Relaxed structures from a DFT study of interstitial Cr in Nb2O5 (C2/c)

They can include metastable forms and reference structures, such as a clean host or a free molecule. Learned potentials proposed many of the starting structures, and made any amorphous part.

A periodic cell (CrNb20O50, charge +3, net moment 3 μB), relaxed in HSE06:
71
Lattice="6.3972 -7.3394 0.0298 -7.8231 -2.4465 5.3619 -4.9713 -7.3394 -5.4214" pbc="T T T"
Nb -3.523 -11.013 -4.08
Nb -0.749 -13.508 -4.038
O -5.317 -6.793 -4.047
Nb -3.501 -6.319 -3.979
O -1.736 -15.011 -3.381
O -1.721 -10.118 -3.395
O 2.105 -11.863 -2.928
O -4.212 -9.497 -2.869
O -0.759 -12.491 -2.573
O -7.147 -10.065 -2.612
O -0.749 -7.593 -2.605
O -3.25 -11.903 -2.068
O -3.257 -6.968 -2.043
O 3.141 -9.429 -1.942
Nb -4.115 -13.458 -1.446
Nb -1.439 -10.973 -1.358
Nb -7.82 -8.583 -1.41
Nb -4.244 -8.539 -1.368
O -6.048 -7.914 -1.371
Nb -1.417 -6.047 -1.381
Nb 2.168 -10.939 -1.304
O 0.362 -10.357 -1.307
Nb 2.14 -6.091 -1.258
O 0.371 -5.419 -1.317
O -6.047 -12.893 -1.2
O -8.832 -11.91 -0.761
O -2.507 -14.361 -0.714
O -2.455 -9.444 -0.725
O 3.982 -6.979 -0.66
O -2.455 -4.552 -0.717
O -4.948 -10.042 -0.169
O -4.94 -5.185 -0.196
O 1.469 -2.724 -0.154
O -5.001 -14.94 -0.051
O 1.482 -7.609 -0.111
O -1.609 -11.983 0.111
O -7.855 -9.555 0.084
O -1.454 -7.064 0.094
O -1.442 -2.18 0.145
O -7.735 -14.304 0.169
O -10.346 -10.17 0.619
O -3.952 -2.809 0.647
Cr -6.016 -13.478 0.688
O -4.195 -12.617 0.735
O -3.954 -7.674 0.659
O 2.495 -5.213 0.685
O -6.717 -11.768 1.338
Nb -8.536 -11.056 1.305
O -0.349 -9.254 1.313
Nb -2.111 -8.543 1.286
O -6.787 -6.787 1.304
Nb -8.566 -6.168 1.319
Nb -4.98 -6.157 1.283
Nb -2.122 -3.712 1.319
Nb -4.879 -10.838 1.406
Nb 1.444 -8.643 1.355
O -0.343 -4.349 1.368
O -3.162 -10.107 1.99
O -9.58 -7.695 1.981
O -3.139 -5.246 2.003
O 0.71 -7.081 2.518
O -5.646 -4.651 2.506
O -5.721 -9.493 2.561
O -2.145 -7.602 2.79
O -8.611 -5.149 2.772
O -4.671 -2.117 3.337
O -4.639 -7.02 3.389
Nb -2.967 -6.09 3.923
O -1.058 -10.348 4.037
Nb -5.672 -3.652 3.976
Nb -2.847 -10.973 4.062

A periodic cell (CrNb20O50, charge +2, net moment 2 μB), relaxed in HSE06 with forces of up to 0.11 eV/Å left:
71
Lattice="6.3972 -7.3394 0.0298 -7.8231 -2.4465 5.3619 -4.9713 -7.3394 -5.4214" pbc="T T T"
Nb -3.527 -11.011 -4.084
Nb -0.711 -13.456 -4.05
O -5.299 -6.814 -4.031
Nb -3.499 -6.298 -3.979
O -1.731 -14.993 -3.397
O -1.714 -10.105 -3.401
O 2.097 -11.843 -2.945
O -4.208 -9.494 -2.864
O -0.751 -12.487 -2.552
O -7.147 -10.056 -2.614
O -0.749 -7.583 -2.613
O -3.229 -11.878 -2.073
O 3.141 -9.425 -1.952
O -3.256 -6.957 -2.045
Nb -4.112 -13.432 -1.439
Nb -1.438 -10.957 -1.359
Nb -7.825 -8.559 -1.421
Nb -4.243 -8.526 -1.369
O -6.042 -7.906 -1.376
Nb -1.405 -6.04 -1.387
Nb 2.168 -10.94 -1.314
O 0.365 -10.341 -1.316
Nb 2.167 -6.051 -1.294
O 0.371 -5.411 -1.328
O -5.965 -12.852 -1.22
O -2.482 -14.347 -0.702
O -8.859 -11.867 -0.749
O -2.448 -9.428 -0.729
O 3.973 -6.973 -0.677
O -2.453 -4.542 -0.736
O -4.938 -10.035 -0.17
O -4.945 -5.177 -0.211
O 1.462 -2.706 -0.151
O -4.994 -14.936 -0.065
O 1.473 -7.594 -0.118
O -1.599 -11.958 0.117
O -7.852 -9.532 0.077
O -1.454 -7.049 0.093
O -1.446 -2.172 0.136
O -7.72 -14.361 0.213
Cr -6.048 -13.477 0.639
O -10.347 -10.151 0.626
O -3.955 -7.664 0.649
O -3.948 -2.792 0.637
O -4.175 -12.611 0.737
O 2.486 -5.198 0.681
O -6.723 -11.762 1.311
Nb -8.539 -11.045 1.291
O -0.342 -9.225 1.322
Nb 1.469 -8.603 1.342
Nb -2.099 -8.532 1.295
O -6.787 -6.766 1.303
Nb -8.562 -6.156 1.315
Nb -4.964 -6.144 1.282
Nb -2.13 -3.703 1.317
Nb -4.878 -10.844 1.402
O -0.345 -4.342 1.357
O -3.183 -5.21 1.934
O -3.159 -10.096 1.984
O -9.575 -7.682 1.98
O -5.722 -9.504 2.547
O 0.729 -7.069 2.527
O -5.662 -4.625 2.499
O -2.149 -7.576 2.784
O -8.606 -5.136 2.771
O -4.665 -2.105 3.349
O -4.698 -7.015 3.358
Nb -2.938 -6.027 3.921
O -1.065 -10.331 4.044
Nb -5.673 -3.636 3.972
Nb -2.851 -10.963 4.057

A periodic cell (CrNb20O50, charge +1, net moment 1 μB), relaxed in HSE06 with forces of up to 0.21 eV/Å left:
71
Lattice="6.3972 -7.3394 0.0298 -7.8231 -2.4465 5.3619 -4.9713 -7.3394 -5.4214" pbc="T T T"
Nb -0.711 -13.447 -4.052
Nb -3.527 -11.01 -4.085
O -5.305 -6.809 -4.022
Nb -3.506 -6.288 -3.976
O -1.72 -14.986 -3.395
O -1.74 -10.107 -3.392
O 2.11 -11.838 -2.947
O -4.217 -9.497 -2.868
O -7.144 -10.05 -2.629
O -0.754 -7.587 -2.608
O -0.745 -12.478 -2.55
O -3.222 -11.879 -2.067
O 3.136 -9.426 -1.964
O -3.263 -6.969 -2.042
Nb -4.1 -13.43 -1.417
Nb -1.437 -10.958 -1.356
Nb -7.815 -8.565 -1.425
Nb -4.248 -8.551 -1.356
O -6.042 -7.9 -1.374
Nb -1.409 -6.06 -1.378
Nb 2.168 -10.939 -1.303
O 0.369 -10.34 -1.313
Nb 2.165 -6.044 -1.309
O 0.353 -5.408 -1.329
O -5.95 -12.825 -1.224
O -8.872 -11.868 -0.755
O -2.462 -14.366 -0.72
O -2.434 -9.425 -0.722
O 3.98 -6.959 -0.66
O -2.457 -4.54 -0.737
O -4.928 -10.053 -0.207
O -4.94 -5.175 -0.206
O 1.455 -2.707 -0.154
O -5.006 -14.955 -0.079
O 1.475 -7.581 -0.113
O -1.581 -11.957 0.118
O -7.853 -9.542 0.074
O -1.46 -7.051 0.099
O -1.457 -2.168 0.113
O -7.705 -14.345 0.221
Cr -6.013 -13.442 0.645
O -10.364 -10.145 0.621
O -3.952 -2.785 0.629
O -4.102 -12.698 0.687
O -3.957 -7.669 0.659
O 2.492 -5.184 0.699
O -6.802 -11.801 1.327
Nb -8.56 -11.047 1.288
O -0.335 -9.218 1.326
Nb -2.126 -8.561 1.328
Nb 1.456 -8.59 1.347
O -6.784 -6.763 1.285
Nb -8.582 -6.155 1.318
Nb -4.97 -6.151 1.29
Nb -2.133 -3.701 1.299
Nb -4.925 -10.888 1.378
O -0.349 -4.34 1.354
O -3.182 -5.199 1.933
O -3.118 -10.072 2.015
O -9.58 -7.69 1.971
O 0.74 -7.075 2.542
O -5.672 -4.617 2.492
O -5.696 -9.47 2.566
O -2.138 -7.559 2.798
O -8.601 -5.145 2.778
O -4.697 -6.985 3.349
O -4.663 -2.111 3.344
Nb -2.921 -6.027 3.926
Nb -2.858 -10.942 4.036
O -1.068 -10.329 4.044
Nb -5.673 -3.636 3.969

A periodic cell (CrNb20O50), relaxed in HSE06 with forces of up to 0.14 eV/Å left:
71
Lattice="6.3972 -7.3394 0.0298 -7.8231 -2.4465 5.3619 -4.9713 -7.3394 -5.4214" pbc="T T T"
Nb -3.528 -11.038 -4.058
Nb -0.74 -13.483 -4.044
O -5.333 -6.805 -4.05
Nb -3.586 -6.089 -4.015
O -1.726 -15.013 -3.395
O -1.766 -10.12 -3.376
O 2.14 -11.871 -2.878
O -4.24 -9.532 -2.839
O -7.14 -10.05 -2.639
O -0.747 -7.593 -2.58
O -0.741 -12.509 -2.545
O -3.218 -11.887 -2.041
O 3.139 -9.433 -1.974
O -3.258 -7.01 -2.037
Nb -4.153 -13.459 -1.366
O -5.996 -12.706 -1.352
Nb -1.468 -10.988 -1.358
Nb -7.812 -8.564 -1.416
O -6.031 -7.916 -1.361
Nb -1.45 -6.098 -1.361
Nb 2.137 -10.913 -1.274
O 0.347 -10.341 -1.328
Nb -4.236 -8.56 -1.346
Nb 2.157 -6.084 -1.346
O 0.347 -5.457 -1.333
O -8.859 -11.914 -0.761
O -2.419 -14.362 -0.725
O -2.441 -9.449 -0.694
O 3.974 -6.978 -0.665
O -2.461 -4.558 -0.719
O -4.998 -14.994 -0.281
O -4.925 -10.109 -0.158
O -4.935 -5.174 -0.156
O 1.475 -7.609 -0.119
O 1.454 -2.714 -0.117
O -1.53 -11.975 0.131
O -7.85 -9.53 0.079
O -1.48 -7.076 0.122
O -1.471 -2.182 0.1
O -7.718 -14.359 0.236
Cr -5.904 -13.4 0.575
O -10.362 -10.113 0.612
O -3.97 -2.793 0.644
O -3.995 -12.723 0.705
O -3.953 -7.686 0.687
O 2.481 -5.213 0.698
O -6.887 -11.788 1.239
Nb -5.014 -11.082 1.347
Nb -8.655 -11.005 1.288
O -0.373 -9.232 1.336
O -6.729 -6.796 1.329
Nb -8.524 -6.177 1.328
Nb -4.932 -6.143 1.343
O -0.361 -4.344 1.342
Nb -2.146 -3.714 1.302
Nb -2.176 -8.606 1.359
Nb 1.415 -8.571 1.375
O -3.157 -10.132 2.003
O -9.569 -7.68 1.956
O -3.143 -5.227 1.998
O 0.734 -7.074 2.523
O -5.648 -4.634 2.545
O -5.709 -9.551 2.557
O -2.155 -7.591 2.838
O -8.572 -5.167 2.79
O -4.662 -2.12 3.347
O -4.648 -7.021 3.392
Nb -2.864 -10.956 4.02
O -1.074 -10.346 4.033
Nb -2.821 -6.059 4.042
Nb -5.666 -3.63 4.024

A periodic cell (CrNb20O50), relaxed in HSE06 with forces of up to 0.15 eV/Å left:
71
Lattice="6.3972 -7.3394 0.0298 -7.8231 -2.4465 5.3619 -4.9713 -7.3394 -5.4214" pbc="T T T"
Nb -0.714 -13.469 -4.053
Nb -3.527 -11.031 -4.064
O -5.331 -6.854 -4.026
Nb -3.554 -6.233 -3.955
O -1.725 -15.004 -3.402
O -1.75 -10.124 -3.383
O 2.135 -11.891 -2.902
O -4.228 -9.523 -2.856
O -7.142 -10.056 -2.635
O -0.734 -7.597 -2.596
O -0.739 -12.504 -2.549
O -3.223 -11.904 -2.045
O 3.135 -9.423 -1.968
O -3.242 -7.017 -2.015
Nb -4.134 -13.489 -1.401
Nb -1.467 -10.987 -1.359
Nb -7.804 -8.569 -1.42
O -6.037 -7.896 -1.373
Nb -1.434 -6.076 -1.371
Nb 2.14 -10.917 -1.288
O 0.345 -10.35 -1.32
Nb -4.244 -8.563 -1.349
Nb 2.142 -6.055 -1.306
O 0.339 -5.418 -1.32
O -5.963 -12.829 -1.209
O -8.863 -11.899 -0.758
O -2.442 -14.369 -0.719
O -2.432 -9.44 -0.706
O 3.974 -6.975 -0.661
O -2.457 -4.554 -0.725
O -4.963 -14.957 -0.18
O -4.921 -10.059 -0.188
O -4.962 -5.176 -0.188
O 1.471 -7.607 -0.121
O 1.446 -2.729 -0.132
O -1.572 -11.968 0.13
O -7.815 -9.547 0.068
O -1.457 -7.062 0.113
O -1.462 -2.185 0.11
O -7.696 -14.371 0.223
Cr -5.984 -13.506 0.649
O -10.311 -10.184 0.599
O -3.957 -2.802 0.63
O -4.098 -12.708 0.704
O -3.958 -7.671 0.675
O 2.484 -5.204 0.698
O -6.814 -11.836 1.307
Nb -8.595 -11.04 1.291
O -0.344 -9.235 1.33
Nb -2.143 -8.576 1.33
O -6.787 -6.768 1.305
Nb -8.591 -6.162 1.326
Nb -4.983 -6.144 1.308
Nb -2.133 -3.717 1.298
Nb -4.956 -10.916 1.388
Nb 1.441 -8.598 1.356
O -0.356 -4.361 1.362
O -3.18 -5.213 1.937
O -3.136 -10.074 2.026
O -9.563 -7.694 1.977
O 0.735 -7.076 2.503
O -5.652 -4.631 2.538
O -5.716 -9.486 2.566
O -2.134 -7.57 2.802
O -8.601 -5.147 2.787
O -4.661 -2.115 3.343
O -4.698 -7.012 3.361
Nb -2.923 -6.044 3.931
Nb -2.863 -10.948 4.036
Nb -5.665 -3.623 4.021
O -1.07 -10.34 4.053

A periodic cell (CrNb20O50, charge +6), relaxed in DD-RSH-CAM with forces of up to 0.15 eV/Å left:
71
Lattice="6.3972 -7.3394 0.0298 -7.8231 -2.4465 5.3619 -4.9713 -7.3394 -5.4214" pbc="T T T"
Nb -0.726 -13.375 -4.164
Nb -3.669 -11.09 -4.188
O 1.036 -14.104 -4.121
Nb -3.656 -6.059 -3.981
O -1.738 -14.997 -3.407
O -1.641 -10.087 -3.431
O -4.182 -9.597 -2.936
O 2.081 -11.951 -2.813
O -7.229 -10.035 -2.663
O -0.725 -12.502 -2.623
O -0.745 -7.59 -2.614
O -3.263 -7.04 -2.081
O -3.177 -11.914 -2.038
O 3.152 -9.449 -2.047
Nb -1.526 -10.841 -1.76
Nb -4.219 -8.604 -1.47
O -6.029 -12.799 -1.375
Nb 2.258 -10.926 -1.368
Nb -7.779 -8.466 -1.427
O -6.005 -7.938 -1.422
Nb -1.448 -6.153 -1.378
Nb -4.229 -13.429 -1.313
Nb 2.111 -6.165 -1.336
O 0.318 -5.515 -1.35
O 0.305 -10.469 -1.145
O -2.43 -9.499 -0.762
O -2.378 -14.297 -0.701
O -8.859 -11.851 -0.73
O 3.925 -7.021 -0.709
O -2.608 -4.61 -0.692
O -4.899 -10.078 -0.211
O 1.439 -2.748 -0.202
O -4.885 -14.883 -0.079
O 1.444 -7.605 -0.136
O -7.902 -14.392 -0.001
O -5.146 -5 0.042
O -7.835 -9.47 0.079
O -1.472 -7.163 0.093
O -1.65 -2.219 0.089
O -1.211 -11.716 0.374
O -3.812 -12.539 0.627
O -10.397 -10.082 0.622
O -3.958 -7.753 0.602
O 2.415 -5.224 0.661
O -4.23 -2.828 0.695
Cr 0.22 -11.157 0.812
Nb -8.354 -10.925 1.224
O -0.267 -9.447 1.241
O -6.674 -11.656 1.345
Nb -4.858 -10.987 1.288
Nb -2.127 -8.605 1.302
O -6.733 -6.754 1.305
O -0.468 -4.367 1.268
Nb -2.234 -3.715 1.322
Nb 1.557 -8.397 1.441
Nb -8.636 -6.243 1.367
Nb -4.916 -6.45 1.458
O -3.134 -10.115 1.979
O -9.584 -7.676 2.05
O -3.31 -5.231 2.021
O -5.918 -4.332 2.257
O -5.618 -9.494 2.501
O 0.675 -7.105 2.61
O -2.204 -7.586 2.718
O -8.6 -5.17 2.773
O -4.742 -6.95 3.299
O -4.705 -2.105 3.394
Nb -2.871 -10.986 4.037
Nb -2.849 -5.993 3.98
O -7.45 -3.041 4.035
Nb -5.649 -3.426 4.337

A periodic cell (CrNb20O50, charge +5, net moment 1 μB), relaxed in DD-RSH-CAM with forces of up to 0.25 eV/Å left:
71
Lattice="6.3972 -7.3394 0.0298 -7.8231 -2.4465 5.3619 -4.9713 -7.3394 -5.4214" pbc="T T T"
Nb -3.438 -10.995 -4.071
O -5.318 -6.77 -4.051
Nb -0.781 -13.581 -3.991
Nb -3.485 -6.387 -4.008
O -1.697 -10.124 -3.389
O -1.758 -15.031 -3.32
O 2.086 -11.831 -2.958
O -4.183 -9.513 -2.864
O -0.745 -12.5 -2.586
O -7.126 -10.058 -2.637
O -0.772 -7.567 -2.632
O -3.23 -11.932 -2.053
O -3.277 -6.972 -2.078
O 3.129 -9.453 -1.943
Nb -4.12 -13.458 -1.406
Nb -7.825 -8.608 -1.409
Nb -4.247 -8.552 -1.379
O -6.056 -7.96 -1.382
Nb -1.439 -6.028 -1.385
Nb -1.46 -11.001 -1.348
O 0.379 -10.409 -1.326
O 0.361 -5.467 -1.311
O -6.076 -12.941 -1.194
Nb 2.155 -6.074 -1.246
Nb 2.173 -10.796 -1.051
O -8.792 -11.976 -0.751
O -2.545 -14.389 -0.702
O -2.46 -9.476 -0.72
O 4.015 -6.972 -0.65
O -2.455 -4.529 -0.682
O -4.96 -5.198 -0.193
O 1.511 -2.746 -0.154
O -4.94 -10.021 -0.145
O 1.517 -7.58 -0.059
O -5.017 -14.924 -0.011
O -1.634 -12.003 0.109
O -7.87 -9.587 0.07
O -1.505 -7.069 0.065
O -1.439 -2.143 0.12
O -7.662 -14.318 0.244
O -10.34 -10.205 0.571
Cr -6.054 -13.467 0.702
O -4.233 -12.609 0.725
O -3.976 -7.672 0.652
O 2.567 -5.205 0.684
O -3.982 -2.776 0.667
Nb -5.076 -6.201 1.243
O -6.712 -11.755 1.333
Nb -8.516 -11.041 1.312
O -0.375 -9.224 1.29
Nb -2.146 -8.517 1.257
O -6.854 -6.808 1.271
Nb -8.62 -6.156 1.317
Nb -1.973 -3.61 1.258
Nb -4.883 -10.815 1.414
Nb 1.36 -8.557 1.425
O -0.276 -4.326 1.377
O -3.167 -10.109 2.009
O -9.671 -7.662 2.013
O -3.069 -5.211 1.963
O 0.676 -7.079 2.547
O -5.594 -4.705 2.504
O -5.696 -9.499 2.606
O -2.148 -7.633 2.789
O -8.637 -5.139 2.751
O -4.673 -2.159 3.331
O -4.61 -7.018 3.366
Nb -2.959 -5.965 3.648
Nb -2.822 -10.92 4.008
Nb -5.646 -3.702 3.965
O -7.433 -3.056 3.986

A periodic cell (CrNb20O50, charge +4, net moment 2 μB), relaxed in DD-RSH-CAM with forces of up to 0.19 eV/Å left:
71
Lattice="6.3972 -7.3394 0.0298 -7.8231 -2.4465 5.3619 -4.9713 -7.3394 -5.4214" pbc="T T T"
Nb -3.501 -10.999 -4.074
O -5.306 -6.767 -4.059
Nb -0.768 -13.51 -4.02
Nb -3.503 -6.359 -3.909
O -1.73 -15.001 -3.359
O -1.714 -10.102 -3.388
O 2.063 -11.837 -2.948
O -4.19 -9.5 -2.847
O -0.773 -12.493 -2.576
O -7.158 -10.048 -2.646
O -0.753 -7.594 -2.633
O -3.251 -11.911 -2.083
O -3.273 -6.967 -2.047
O 3.143 -9.442 -1.941
Nb -4.108 -13.451 -1.44
Nb -1.442 -10.976 -1.355
Nb -7.831 -8.597 -1.409
O -6.057 -7.962 -1.368
Nb -1.404 -6.039 -1.387
Nb 2.166 -10.944 -1.311
O 0.358 -10.388 -1.296
Nb -4.258 -8.578 -1.341
O 0.381 -5.457 -1.31
O -6.065 -12.93 -1.18
Nb 2.155 -6.118 -1.248
O -8.825 -11.936 -0.752
O -2.539 -14.389 -0.699
O -2.46 -9.457 -0.71
O 4.003 -6.969 -0.656
O -2.451 -4.558 -0.72
O -4.929 -5.173 -0.177
O -4.941 -10.042 -0.146
O 1.514 -7.586 -0.076
O 1.493 -2.708 -0.134
O -5.043 -14.848 0.033
O -1.641 -12 0.088
O -7.857 -9.591 0.064
O -1.477 -7.069 0.074
O -1.441 -2.16 0.12
O -7.645 -14.247 0.228
Cr -6.105 -13.539 0.649
O -10.345 -10.152 0.611
O -3.952 -2.792 0.633
O -4.225 -12.612 0.731
O -3.963 -7.657 0.661
O 2.538 -5.19 0.676
O -6.686 -11.832 1.314
Nb -8.522 -11.061 1.299
O -0.347 -9.215 1.304
Nb -2.108 -8.522 1.272
O -6.814 -6.769 1.285
Nb -8.596 -6.162 1.313
Nb -5.025 -6.166 1.268
O -0.33 -4.293 1.35
Nb -2.09 -3.639 1.27
Nb -4.856 -10.853 1.416
Nb 1.443 -8.642 1.366
O -3.163 -10.103 1.993
O -9.593 -7.689 2.007
O -3.099 -5.232 2.022
O 0.722 -7.093 2.55
O -5.613 -4.678 2.526
O -5.71 -9.527 2.589
O -8.631 -5.14 2.746
O -2.151 -7.618 2.789
O -4.668 -2.138 3.33
O -4.621 -7.029 3.393
Nb -2.987 -6.027 3.782
Nb -2.847 -10.955 4.033
O -1.053 -10.382 4.012
Nb -5.672 -3.667 3.981

A periodic cell (CrNb20O50, charge +3, net moment 3 μB), relaxed in DD-RSH-CAM with forces of up to 0.16 eV/Å left:
71
Lattice="6.3972 -7.3394 0.0298 -7.8231 -2.4465 5.3619 -4.9713 -7.3394 -5.4214" pbc="T T T"
Nb -3.517 -11.008 -4.071
Nb -0.749 -13.501 -4.045
O -5.313 -6.758 -4.044
Nb -3.494 -6.316 -3.973
O -1.732 -14.998 -3.375
O -1.718 -10.108 -3.389
O 2.113 -11.856 -2.919
O -4.195 -9.506 -2.846
O -0.771 -12.482 -2.594
O -7.164 -10.053 -2.638
O -0.76 -7.587 -2.63
O -3.252 -11.918 -2.075
O -3.261 -6.977 -2.053
O 3.136 -9.438 -1.944
Nb -4.113 -13.464 -1.436
Nb -1.445 -10.98 -1.366
Nb -7.825 -8.592 -1.42
Nb -4.24 -8.546 -1.36
O -6.049 -7.955 -1.373
Nb -1.422 -6.055 -1.391
Nb 2.172 -10.946 -1.3
O 0.359 -10.397 -1.305
O 0.371 -5.46 -1.316
O -6.046 -12.921 -1.19
Nb 2.146 -6.097 -1.247
O -8.831 -11.924 -0.758
O -2.511 -14.372 -0.712
O -2.454 -9.456 -0.718
O 3.986 -6.987 -0.652
O -2.455 -4.562 -0.717
O -4.923 -5.175 -0.172
O -4.934 -10.028 -0.144
O 1.5 -7.599 -0.089
O 1.486 -2.717 -0.132
O -4.993 -14.927 -0.019
O -1.628 -11.994 0.089
O -7.869 -9.568 0.06
O -1.473 -7.074 0.069
O -1.459 -2.189 0.122
O -7.735 -14.299 0.161
O -10.347 -10.161 0.614
O -3.956 -2.797 0.638
Cr -6.018 -13.474 0.697
O -4.21 -12.605 0.735
O -3.957 -7.661 0.653
O 2.497 -5.204 0.68
O -6.716 -11.756 1.328
Nb -8.538 -11.053 1.295
O -0.347 -9.21 1.311
Nb -2.116 -8.537 1.278
O -6.787 -6.749 1.304
Nb -8.571 -6.164 1.311
Nb -4.973 -6.149 1.292
Nb -2.129 -3.706 1.309
Nb -4.876 -10.832 1.414
Nb 1.45 -8.635 1.363
O -0.344 -4.307 1.359
O -3.166 -10.094 1.995
O -9.577 -7.687 1.988
O -3.133 -5.236 2.012
O 0.724 -7.087 2.539
O -5.63 -4.662 2.529
O -5.703 -9.502 2.584
O -8.629 -5.142 2.746
O -2.158 -7.589 2.766
O -4.674 -2.128 3.329
O -4.634 -7.03 3.392
Nb -2.969 -6.099 3.919
O -1.058 -10.392 4.034
Nb -5.665 -3.66 3.984
Nb -2.853 -10.98 4.053

A periodic cell (CrNb20O50, charge +2, net moment 2 μB), relaxed in DD-RSH-CAM with forces of up to 0.12 eV/Å left:
71
Lattice="6.3972 -7.3394 0.0298 -7.8231 -2.4465 5.3619 -4.9713 -7.3394 -5.4214" pbc="T T T"
Nb -0.707 -13.436 -4.064
Nb -3.521 -11.005 -4.077
O -5.298 -6.783 -4.023
Nb -3.492 -6.308 -3.972
O -1.728 -14.976 -3.392
O -1.714 -10.092 -3.396
O 2.11 -11.845 -2.921
O -4.195 -9.503 -2.843
O -0.765 -12.478 -2.575
O -7.166 -10.043 -2.639
O -0.758 -7.577 -2.641
O -3.235 -11.891 -2.08
O -3.255 -6.967 -2.051
O 3.139 -9.431 -1.953
Nb -4.115 -13.439 -1.434
Nb -1.445 -10.966 -1.37
Nb -7.832 -8.565 -1.431
Nb -4.243 -8.534 -1.362
O -6.045 -7.944 -1.379
Nb -1.41 -6.044 -1.398
Nb 2.17 -10.939 -1.304
O 0.36 -10.379 -1.313
Nb 2.168 -6.058 -1.286
O 0.367 -5.448 -1.329
O -5.965 -12.899 -1.186
O -2.492 -14.358 -0.695
O -8.863 -11.882 -0.744
O -2.448 -9.441 -0.724
O 3.98 -6.975 -0.674
O -2.454 -4.551 -0.734
O -4.935 -5.167 -0.192
O -4.925 -10.018 -0.149
O 1.49 -7.583 -0.098
O 1.472 -2.699 -0.128
O -4.977 -14.93 -0.023
O -1.619 -11.969 0.093
O -7.864 -9.545 0.05
O -1.471 -7.06 0.066
O -1.461 -2.178 0.112
O -7.706 -14.346 0.22
O -10.344 -10.15 0.617
O -3.957 -7.65 0.638
O -3.951 -2.779 0.629
Cr -6.034 -13.478 0.676
O -4.186 -12.595 0.744
O 2.489 -5.185 0.668
O -6.719 -11.749 1.308
Nb -8.536 -11.047 1.28
O -0.338 -9.183 1.321
Nb -2.1 -8.524 1.281
O -6.787 -6.727 1.299
Nb -8.56 -6.15 1.309
Nb -4.956 -6.136 1.285
Nb -2.135 -3.692 1.306
Nb -4.869 -10.832 1.41
Nb 1.478 -8.59 1.351
O -0.346 -4.302 1.352
O -3.181 -5.197 1.926
O -3.157 -10.083 1.987
O -9.569 -7.675 1.99
O 0.736 -7.075 2.545
O -5.642 -4.639 2.523
O -5.711 -9.519 2.57
O -8.621 -5.126 2.747
O -2.164 -7.565 2.755
O -4.707 -7.034 3.348
O -4.668 -2.117 3.341
Nb -2.957 -6.039 3.906
Nb -2.856 -10.965 4.048
O -1.064 -10.372 4.039
Nb -5.664 -3.647 3.98

A periodic cell (CrNb20O50, charge +1, net moment 1 μB), relaxed in DD-RSH-CAM with forces of up to 0.13 eV/Å left:
71
Lattice="6.3972 -7.3394 0.0298 -7.8231 -2.4465 5.3619 -4.9713 -7.3394 -5.4214" pbc="T T T"
Nb -0.707 -13.431 -4.062
Nb -3.52 -11 -4.076
O -5.305 -6.785 -4.013
Nb -3.495 -6.311 -3.966
O -1.718 -14.971 -3.39
O -1.733 -10.094 -3.39
O 2.119 -11.847 -2.923
O -4.2 -9.502 -2.85
O -7.163 -10.037 -2.653
O -0.757 -12.47 -2.57
O -0.756 -7.581 -2.638
O -3.228 -11.89 -2.074
O 3.131 -9.429 -1.967
O -3.259 -6.98 -2.045
Nb -4.101 -13.431 -1.41
Nb -1.443 -10.963 -1.367
Nb -7.821 -8.569 -1.435
O -6.045 -7.939 -1.376
Nb -1.413 -6.063 -1.39
Nb 2.173 -10.939 -1.297
O 0.366 -10.376 -1.313
Nb -4.248 -8.562 -1.347
Nb 2.164 -6.045 -1.296
O 0.348 -5.438 -1.327
O -5.952 -12.884 -1.182
O -2.474 -14.379 -0.711
O -8.874 -11.882 -0.748
O -2.428 -9.433 -0.721
O 3.986 -6.961 -0.654
O -2.459 -4.547 -0.734
O -4.904 -10.04 -0.193
O -4.933 -5.164 -0.189
O 1.49 -7.567 -0.093
O 1.467 -2.702 -0.133
O -4.991 -14.964 -0.037
O -7.86 -9.556 0.046
O -1.606 -11.964 0.093
O -1.475 -7.058 0.072
O -1.472 -2.174 0.088
O -7.696 -14.339 0.223
O -10.355 -10.151 0.613
O -3.955 -2.772 0.619
Cr -6.006 -13.475 0.676
O -4.118 -12.695 0.691
O -3.961 -7.654 0.652
O 2.496 -5.168 0.689
O -6.789 -11.803 1.31
Nb -8.543 -11.053 1.277
O -0.331 -9.176 1.326
Nb -2.126 -8.549 1.315
O -6.794 -6.718 1.28
Nb -8.596 -6.144 1.309
Nb -4.973 -6.143 1.29
Nb -2.137 -3.69 1.289
Nb -4.914 -10.864 1.392
Nb 1.465 -8.577 1.355
O -0.35 -4.298 1.352
O -3.185 -5.184 1.923
O -3.109 -10.044 2.025
O -9.576 -7.684 1.982
O -5.654 -4.628 2.515
O -5.686 -9.475 2.593
O 0.748 -7.081 2.561
O -2.149 -7.539 2.768
O -8.625 -5.13 2.752
O -4.709 -7 3.335
O -4.666 -2.123 3.337
Nb -2.945 -6.039 3.905
Nb -2.863 -10.94 4.028
O -1.065 -10.37 4.046
Nb -5.663 -3.647 3.978
